Calculated properties

GGA-PBE run on InGaNAs (space group R3m, #160) (remark: without LO-TO splitting) finished: top zone-centre optical mode = 516 cm^-1
GFN1-xTB (tight binding) run on beta-tin Si (space group I41/amd) (remark: without LO-TO splitting) finished: top zone-centre optical mode = 291 cm^-1; vs experiment: Si (Fd-3m): highest zone-centre phonon 520 cm⁻¹ (Raman scattering)
Stillinger-Weber (force field) run on CdZnSSe (space group R3m), -0.5% biaxial strain in the (0001) plane (remark: without LO-TO splitting) finished: top zone-centre optical mode = 428 cm^-1
GGA-PBEsol run on CuCd (space group Pm3̄m, #221), on the lattice of CuZn (remark: without LO-TO splitting) finished: top zone-centre optical mode = 271 cm^-1
MACE-MPA-0 (machine-learned potential) run on TaNbIr₂ (space group P4/mmm, #123), +1.6% biaxial strain in the (001) plane (remark: without LO-TO splitting) finished: top zone-centre optical mode = 190 cm^-1
revPBE run on CsCl-type TiRu (remark: without LO-TO splitting) finished: top zone-centre optical mode = 219 cm^-1
PET-OMat-S (machine-learned potential) run on Fe₂CoNi (space group P4/mmm, #123) (remark: without LO-TO splitting) finished: top zone-centre optical mode = 253 cm^-1
PET-OMat-S (machine-learned potential) run on tetragonal Sr₂MgWO₆, +2% biaxial strain in the (001) plane (remark: without LO-TO splitting) finished: top zone-centre optical mode = 802 cm^-1; vs experiment: unstrained Sr2MgWO6 (I4/m): highest zone-centre phonon 857 cm⁻¹ (powder, Raman)
r²SCAN+rVV10 run on 1T-HfSe2 (space group P-3m1) (remark: without LO-TO splitting) finished: top zone-centre optical mode = 222 cm^-1
r²SCAN run on orthorhombic ZnSb (space group Pbca), -1% uniaxial strain along [100] (remark: without LO-TO splitting) finished: top zone-centre optical mode = 197 cm^-1; vs experiment: unstrained ZnSb (orthorhombic, Pbca): highest zone-centre phonon 195 cm⁻¹ (single crystal, infrared reflectivity)
GGA-PBE run on AlGaMgO₄ (space group R3m, #160) (remark: without LO-TO splitting) finished: top zone-centre optical mode = 685 cm^-1
EAM (force field) run on PtNiCo₃ (space group P3m1, #156) (remark: without LO-TO splitting) finished: top zone-centre optical mode = 331 cm^-1
PET-OMat-S (machine-learned potential) run on zinc-blende InP (space group F-43m) (remark: without LO-TO splitting) finished: top zone-centre optical mode = 284 cm^-1; vs experiment: highest zone-centre phonon 304 cm⁻¹ (at room temperature, by Raman scattering, on a single crystal)
r²SCAN run on Al₃NP₂ (space group I4̄m2, #119) (remark: without LO-TO splitting) finished: top zone-centre optical mode = 556 cm^-1
GGA-PBE run on BaO (space group Fm-3m), on the lattice of SrO (remark: doubtful; without LO-TO splitting) finished: top zone-centre optical mode = 168 cm^-1; vs experiment: unstrained BaO (cubic, Fm-3m): zone-centre TO phonon 132 cm⁻¹
EAM (force field) run on B11 ZrAg (space group P4/nmm, #129) (remark: doubtful: it relaxed to a cell whose proportions differ from the given one's by over 8%; without LO-TO splitting) finished: top zone-centre optical mode = 193 cm^-1
GGA-PBEsol run on LiAg₂Cd (space group Fm3̄m, #225), on the lattice of ScAg2Cd (remark: without LO-TO splitting) finished: top zone-centre optical mode = 272 cm^-1
GGA-PBEsol run on CoPt (space group Pm3̄m, #221), on the lattice of CoFe (remark: without LO-TO splitting) finished: top zone-centre optical mode = 306 cm^-1
SevenNet-l3i5 (machine-learned potential) run on LiRh (space group P6̄m2, #187) (remark: without LO-TO splitting) finished: top zone-centre optical mode = 335 cm^-1
PET-OMAD-S (machine-learned potential) run on Ge₅SiN₈ (space group I4̄, #82) (remark: without LO-TO splitting) finished: top zone-centre optical mode = 861 cm^-1
PET-MAD-S 1.6 (machine-learned potential) run on TiWSi₄ (space group F222, #22) (remark: without LO-TO splitting) finished: top zone-centre optical mode = 438 cm^-1
PET-OMat-S (machine-learned potential) run on Cd₅HgSTe₅ (space group Cm, #8) (remark: without LO-TO splitting) finished: top zone-centre optical mode = 227 cm^-1
GGA-PBEsol run on double perovskite Cs2AgInBr6 (space group Fm-3m), at 4.5 GPa (remark: without LO-TO splitting) finished: top zone-centre optical mode = 220 cm^-1
PET-MAD-S 1.6 (machine-learned potential) run on Mg₅Cd₃S₈ (space group P4̄2m, #111) (remark: without LO-TO splitting) finished: top zone-centre optical mode = 394 cm^-1